Computed values

Mg2 O4 Si1 (space group Cmc2₁, #36), under 15 GPa
functional: DFT (PBEsol)
remark: without LO-TO splitting
highest zone-center phonon frequency: 938 cm⁻¹
observed: Mg2 O4 Si1 (Fd-3m) at ambient pressure: highest zone-centre phonon 834 cm⁻¹ (Raman)

Ag1 Cd1 Cu1 S2 Sn1 Te2 (space group C2, #5)
functional: PET-OMat-S (machine-learned potential)
remark: without LO-TO splitting
highest zone-center phonon frequency: 274 cm⁻¹

L12 FePt₃ (space group Pm3̄m, #221), -1.5% uniaxial deformation along [110]
functional: DFT (r2SCAN)
remark: not the ground state; without LO-TO splitting
highest zone-center phonon frequency: 196 cm⁻¹

Al4 Ge2 La1 Pt1 (space group R3̄m, #166), fixed LaNiAl₄Ge₂ cell
functional: DFT (r2SCAN)
remark: without LO-TO splitting
highest zone-center phonon frequency: 336 cm⁻¹

S2 Tl1 Y1 (space group R3̄m, #166), fixed YTlSe₂ cell
functional: DFT (r2SCAN)
remark: without LO-TO splitting
highest zone-center phonon frequency: 245 cm⁻¹

CaCu3B2 (space group P6/mmm)
functional: DFT (PBEsol)
remark: without LO-TO splitting
highest zone-center phonon frequency: 486 cm⁻¹

Bi1 Cl6 In1 K2 (space group R3, #146), +2.25% [112̄0]/[0001] shear strain
functional: DFT (r2SCAN)
remark: without LO-TO splitting
highest zone-center phonon frequency: 242 cm⁻¹

Au6 Bi3 Se1 Te2 (space group Cm, #8), fixed Au₆Sb₃Te₂Se cell
functional: DFT (r2SCAN)
remark: without LO-TO splitting
highest zone-center phonon frequency: 150 cm⁻¹

Hf1 N1 Zr2 (space group C2, #5)
functional: MACE-MPA-0 (machine-learned potential)
remark: without LO-TO splitting
highest zone-center phonon frequency: 475 cm⁻¹

gamma-InSe (space group R3m)
functional: DFT (LDA)
remark: without LO-TO splitting
highest zone-center phonon frequency: 230 cm⁻¹
observed: highest zone-centre phonon 227 cm⁻¹ (gamma (layered), Raman)

LuTiSbO6 (space group P312)
functional: vdW-DF2
remark: without LO-TO splitting
highest zone-center phonon frequency: 635 cm⁻¹

Al1 Cu1 Pt1 (space group Ama2, #40)
functional: PET-MAD-S 1.6 (machine-learned potential)
remark: without LO-TO splitting
highest zone-center phonon frequency: 301 cm⁻¹

Au2 Ga2 Se1 Te3 (space group C2, #5), -3.6% equibiaxial strain in (001)
functional: DFT (PBEsol)
remark: without LO-TO splitting
highest zone-center phonon frequency: 230 cm⁻¹

Ag3 Pt1 (space group Pm3̄m, #221), +1% uniaxial deformation along [001]
functional: EAM (force field)
remark: without LO-TO splitting
highest zone-center phonon frequency: 192 cm⁻¹

Ga1 Ge1 K1 S3 Se1 (space group P1, #1)
functional: SevenNet-l3i5 (machine-learned potential)
remark: without LO-TO splitting
highest zone-center phonon frequency: 357 cm⁻¹

Al2Ga3BP6 (space group Pmm2)
functional: PET-MAD-S 1.6 (machine-learned potential)
remark: without LO-TO splitting
highest zone-center phonon frequency: 644 cm⁻¹

Be2CdSe2Te (space group Cmc21)
functional: DFT (PBEsol)
remark: without LO-TO splitting
highest zone-center phonon frequency: 508 cm⁻¹

Lu2SiO5 (space group C2/c)
functional: DFT (PBEsol)
remark: without LO-TO splitting
highest zone-center phonon frequency: 797 cm⁻¹

Nb1 O6 Sc1 Sr2 (space group Fm3̄m, #225), fixed Ba₂ScNbO₆ cell
functional: N12
remark: without LO-TO splitting
highest zone-center phonon frequency: 797 cm⁻¹

Mo3 Nb5 (space group P4/mmm, #123), under 6 GPa
functional: PET-OMat-S (machine-learned potential)
remark: without LO-TO splitting
highest zone-center phonon frequency: 259 cm⁻¹

H6 Mg2 Sr1 (space group P3̄1m, #162), -2.25% equibiaxial strain in (112̄0)
functional: hybrid DFT (HSE06)
remark: without LO-TO splitting
highest zone-center phonon frequency: 1378 cm⁻¹

Be3HgTe4 (space group P-43m), +3% biaxial strain in the (110) plane
functional: DFT (LDA)
remark: without LO-TO splitting
highest zone-center phonon frequency: 472 cm⁻¹

Br2 Cr1 H4 O2 (space group C2/m, #12)
functional: DFT (PBEsol)
remark: without LO-TO splitting
highest zone-center phonon frequency: 3322 cm⁻¹

Br1 C3 N1 (space group P2₁/m, #11)
functional: rVV10
remark: doubtful: it relaxed to a cell whose proportions differ from the given one's by over 8%; without LO-TO splitting
highest zone-center phonon frequency: 2267 cm⁻¹